At the PBEsol+D3 level, NaInRbKCl6 (space group No. 216) (at the lattice parameters of KRbInCuCl6) shows a calculated band gap of 3.2 eV.
At the GW (G₀W₀@PBEsol) level, antifluorite potassium telluride shows a calculated band gap of 3.5 eV.
According to HSEsol, the lead zirconium titanium oxide Pb3ZrTi2O9 (space group No. 25) (+2% equibiaxial strain in (001), other strain components zero) has a calculated band gap of 3.4 eV.
At the GGA-PBE level, Bi4AsO4Br (space group C2/m) (-2% biaxial strain in the (001) plane) shows a calculated band gap of 0.0 eV.
According to r2SCAN meta-GGA, HfZr2TiO8 (space group Cmm2) has a calculated band gap of 3.0 eV.
According to GGA-PBE, GePb5 (space group No. 119) (at a pressure of 1 GPa) has a calculated band gap of 0.0 eV.
At the HSEsol level, rock-salt sodium iodide (-3% [111] uniaxial strain) shows a calculated band gap of 4.5 eV. As measured, unstrained NaI (Fm-3m) has a band gap of 5.86 eV.
At the PBE0@PBE level, calcite-type cadmium carbonate shows a calculated band gap of 5.2 eV.
At the HSEsol level, Ba2YTaO6 (barium yttrium tantalate) (space group No. 123) (at the lattice parameters of Ba2YBiO6) shows a calculated band gap of 4.3 eV. In the lab, unstrained Ba2YTaO6 (Fm-3m) shows a band gap of 4.6 eV (powder, diffuse reflectance).
At the GGA-PBE level, MgZn5S6 (space group R3) shows a calculated band gap of 2.4 eV.
At the GW (G₀W₀@PBE) level, ZnTe (space group F-43m) (-1% biaxial strain in the (111) plane) shows a calculated band gap of 2.0 eV. Experiment gives unstrained ZnTe (F-43m) a band gap of 2.3 eV (bulk).
At the HSE06 hybrid DFT level, the lithium copper oxide LiCu3O2 (space group No. 166) shows a calculated band gap of 2.7 eV.
According to GGA-PBE, MgCd2ZnS4 (space group P3m1) (-1.2% uniaxial strain along [11-20]) has a calculated band gap of 1.6 eV.
At the HSE06+D3(BJ) level, the scandium aluminum nitride ScAlN2 (space group No. 166) (+3.6% equibiaxial strain in (10-10)) shows a calculated band gap of 1.6 eV.
According to HSE06@PBE, BaCsClI2 (space group No. 123) (at the lattice parameters of CsPbClI2) has a calculated band gap of 4.8 eV.
At the GGA-PBEsol level, the nickel germanide Ni5Ge3 (space group No. 15) (+2% [001] uniaxial strain) shows a calculated band gap of 0.0 eV.
At the HSE06@PBE level, a 2D form of ZnGeCl6 shows a calculated band gap of 4.1 eV.
At the GGA-PBE level, W3MoFe8 (space group P3m1) (+1% biaxial strain in the (10-10) plane) (remark: doubtful) shows a calculated band gap of 0.0 eV.
At the AM05 level, Al2In5P4As3 (space group No. 160) shows a calculated band gap of 0.3 eV.
At the HSE06@PBE level, the lanthanum yttrium gallium oxide LaYGa2O6 (space group No. 123) (at a pressure of 3 GPa) (remark: doubtful: the pseudopotential, basis or grid may have caused an error) shows a calculated band gap of 4.8 eV.
According to HSE06 hybrid DFT, the cesium lead cadmium bromide Cs2PbCdBr6 (space group No. 25) (+2.4% [010] uniaxial strain) has a calculated band gap of 1.2 eV.
According to GGA-PBE, YZnSn (space group Imma) (on the lattice of YZnPb) has a calculated band gap of 0.0 eV.
According to GGA-PBE, Sn3SiO8 (space group R-3) (+3% biaxial strain in the (10-10) plane, other dimensions held) has a calculated band gap of 0.4 eV.
At the HSE06@PBE level, HfSi4C5 (space group No. 156) shows a calculated band gap of 2.1 eV.